[mTASK] orthorhombic silver(I) tungstate (space group Pnn2, No. 34), r2SCAN-optimized structure: computed band gap = 2.48 eV; vs experimental value: optical gap = 3.22 eV (at an unstated temperature, on a commercial sample)
[r2SCAN+D3] hexagonal EuAuSb (space group P6₃/mmc, No. 194): a-axis length = 4.679 Å, unit-cell parameter c = 8.292 Å; vs experimental value: a = 4.671 Å (X-ray diffraction)
[rev-vdW-DF2] cubic copper (space group Fm3̄m, No. 225): bulk modulus B = 148 GPa; vs experimental value: bulk modulus = 137 GPa (fcc)
[G0W0 from HSE06 with spin-orbit coupling] rock-salt MnO (space group Fm-3m), on the r2SCAN+U structure: computed band gap = 3.67 eV; vs experimental value: band gap = 3.6 eV
[rVV10] cubic Laves phase LaIr₂: a-axis length = 7.826 Å; vs experimental value: a = 7.686 Å (diffraction)
[RPBE] gadolinium orthoferrite (GdFeO₃): frequency of the highest optical mode at Γ with LO–TO splitting = 531 1/cm
[r2SCAN+D4] monoclinic boron carbide (space group Cm, No. 8): a-axis length = 8.738 Å, cell length b = 5.588 Å, unit-cell parameter c = 5.042 Å, beta = 118.88 degrees
[PET-OMATPES (a learned potential that was trained on r2SCAN), at its own relaxed structure and not DFT's] D022 VPt₃: volume = 14.8 A^3/atom; vs experimental value: volume = 14.58 Å³/atom (diffraction)
[vdW-DF2] zinc-blende indium antimonide: formation enthalpy = -0.14 eV per atom; vs experimental value: formation enthalpy = -30.5 kJ/mol (zincblende, 300 K)
[PBE0] triclinic silver dimolybdate (remark: it relaxed far from the starting structure): optical dielectric constant = 4.20
[GGA-PBE] InBr3 (space group C2/m): volume = 37.9 A^3/atom; vs experimental value: volume = 30.33 Å³/atom (diffraction)
[GGA-PBEsol] orthorhombic LuNiSi₃ (space group Cmmm, No. 65): a-axis length = 3.859 Å, cell length b = 20.715 Å, unit-cell parameter c = 3.851 Å